Calculated properties

crystal & symmetry & method & bulk modulus B [GPa] & lab value \\
\hline
WCrPt2 & Pmm2 & DFT (r2SCAN) & 246 & - \\
antifluorite diiridium phosphide & - & DFT (PBE) & 279 & bulk modulus 306 GPa (cubic anti-fluorite (CaF2-type), 300 K, synchrotron powder XRD in diamond anvil cell) \\
Cu2MnAl Heusler alloy & - & DFT (r2SCAN) & 131 & bulk modulus 109.9 GPa (300 K, from the elastic constants measured by Michelutti et al.) \\
CeLuPaO6 & Imm2 & r2SCAN+U & 207 & - \\
nickel orthosilicate spinel & - & DFT (PBE) & 197 & bulk modulus 227 GPa (spinel, K' fixed at 4) \\
Sc9Be4Si8Te3 & P-62m & DFT (r2SCAN) & 96 & - \\
MgTi(BO3)2 & R-3 & DFT (r2SCAN) & 158 & - \\
KGdO2 & R-3m & DFT (r2SCAN) & 84 & - \\
Ba2Ga2Rh2F3 & P4/nmm & DFT (r2SCAN) & 74 & - \\
C40 tantalum digermanide & - & DFT (r2SCAN) & 163 & - \\
Li4BeZnGe2 & R3m & DFT (r2SCAN) & 59 & - \\
LuNi & I41/amd & DFT (r2SCAN) & 95 & - \\
Ni2AlSi & P21 & DFT (PBE) & 171 & - \\
Tl2PdTe2 & Pbam & r2SCAN+rVV10 & 35 & - \\
calcium metagermanate perovskite & Pnma & DFT (r2SCAN) & 199 & bulk modulus 194 GPa (GdFeO3-type perovskite, isothermal, from high-pressure compression) \\
BePdF6 & P-1 & r2SCAN+rVV10 & 38 & - \\